When a neutral hydrogen interstitial in Hf2V2GeSi in P4mm (24-atom cell, from the pure elements) is calculated with revPBE (remark: doubtful: it includes the strain energy of another functional's geometry), the formation energy is -0.12 eV.
We ran PBEsol+D3(BJ) on a sheet of Cd2ZnCl6 in C2/m (2 layers) (remark: doubtful) and found that its direction-averaged hole mass m_h (harmonic mean) is 1.554 m_0.
When Li substituting for Na in ilmenite NaBiO3 in R-3 (1 in 6) is calculated with optB88-vdW, the calculated widest band gap in the vicinity of the Fermi level is 0.767 eV and the calculated ε(lowest unoccupied) − ε(highest occupied) is 0.767 eV. Experimentally, undoped NaBiO3 (R-3) has an optical gap of 2.6 eV (at an unstated temperature).
When Hf5Ga3 in P63/mcm is calculated with rev-vdW-DF2 (remark: doubtful: the average over energy may be far from the value at the Fermi level itself, and can even change the other way), the DOS near E_F (about ±0.4 eV) is 0.715 states/eV per atom.
When a neutral N interstitial in NbMoN2 in Pmm2 (32-atom cell, from the pure elements) is calculated with GGA-PBEsol (remark: doubtful: it includes the strain energy of another functional's geometry), the formation energy is 2.85 eV.
We ran PBE+D3(BJ) on the (100) surface of Ga3Al2Sb5 in I-4m2 (8.8 Å film) and found that its IP is 4.54 eV.
When a sheet of W2Mo2SeS3Te4 is calculated with HSE06@PBE, the calculated E_g is 1.68 eV.
When the (010) face of W2GeSi3 in Amm2 (6.9 Å film) is calculated with PET-OMat-S (machine-learned potential), the surface energy per unit area is 1.89 J/m2.
When a zinc atom occupying a silicon lattice site (next to 6 Si, 5 Ti and 1 W) in WTi3Si2Ge2 in Pm (1 in 8) is calculated with GGA-PBEsol, the DOS near E_F (about ±0.4 eV) is 0.594 states/eV per atom.
We ran GGA-PBE on the (11-20) face of PbSiGe2 in R3m (6.3 Å film) and found that its DOS near E_F (about ±0.2 eV) is 0.283 states/eV per atom.
We ran HSEsol on a sheet of germanium selenide and found that its IP is 4.59 eV.
We ran GGA-PBE on NbTaC in P3m1 and found that its a-axis length is 3.130 Å, its lattice parameter c is 4.976 Å, its mass density is 11.25 g/cm^3, its nearest-neighbor distance averaged over all atoms is 2.195 Å and its shortest interatomic distance d_min is 2.191 Å.
When the (100) surface of Ga2AlP2As in I-4m2 (7.8 Å film) is calculated with HSE06@PBE, the IP is 5.71 eV.
When the (110) face of Mg3Zn2O5 in I4/mmm (8.6 Å film) is calculated with rigid-ion Morse (force field), the surface energy per unit area is 1.06 J/m2.
We ran GGA-PBEsol on Al3GaAs4 in P-43m and found that its mass density is 4.067 g/cm^3, its nearest-neighbor distance averaged over all atoms is 2.461 Å, its a-axis length is 5.686 Å and its mean Al–neighbor distance (4 nearest neighbors) is 2.460 Å.
We ran AM05 on the (010) surface of Pt2GeSi in Pmc21 (6.1 Å film) and found that its work function φ is 4.96 eV.